Simulation summary

orthorhombic MnFeCo2 (Imm2), -1.2% biaxial strain in the (001) plane; PBEsol; density of states within about 0.2 eV of the Fermi level: 1.017 states/eV per atom; mean Fermi velocity: 2.771 10⁵ m/s; spin polarisation near the Fermi level: 13.60 %; largest spin moment on one atom: 2.649 μB; mean in-plane stress, positive in tension: -5.324 GPa
AlB2-type TaB2 (P6/mmm); PBEsol; density of states within about 0.2 eV of the Fermi level: 0.325 states/eV per atom; mean Fermi velocity: 8.909 10⁵ m/s
gamma′-Ni3Al (Pm-3m); LDA (remark: doubtful: the smearing may have much effect on the result); density of states within about 0.2 eV of the Fermi level: 1.139 states/eV per atom; mean Fermi velocity: 2.133 10⁵ m/s; largest spin moment on one atom: 0.003 μB; vs observed: ordered moment = 0.075 μB (cubic Cu3Au type (L1_2), for Ni, magnetisation)
MnP-type NiSi (Pnma), at 1.5 GPa; PBEsol; density of states within about 0.2 eV of the Fermi level: 0.253 states/eV per atom